Sn5C4O (R-3m) was studied in HSE12s, where its mean atomic volume equals 14 Å³ per atom.

GaZnTi2 (P4/mmm) (+1.2% biaxial strain in the (001) plane) was studied in rSCAN, where its mean atomic volume equals 15 Å³ per atom.

BaAg2GeS3Se (P21) was studied in r2SCAN, where its mean atomic volume equals 25 Å³ per atom.

Within PET-OMat-S (machine-learned potential), Zr2WTi2C5 (R3m) (+2% uniaxial strain along [0001]) is found to have a mean atomic volume of 11 Å³ per atom.

Bi2SO5 (P1) was studied in SevenNet-l3i5 (machine-learned potential), where its mean atomic volume equals 15 Å³ per atom.

Within WC, Pb2CaS3 (P-3m1) is found to have a mean atomic volume of 25 Å³ per atom.

LaSi3 (Pm-3m) was studied in MACE-MPA-0 (machine-learned potential), where its mean atomic volume equals 20 Å³ per atom.

Within r2SCAN, NiAs-type SnPt (P63/mmc) (+2.25% biaxial strain in the (11-20) plane) is found to have a mean atomic volume of 21 Å³ per atom. Experiment gives unstrained SnPt (P63/mmc) a volume of 19.78 Å³/atom (diffraction).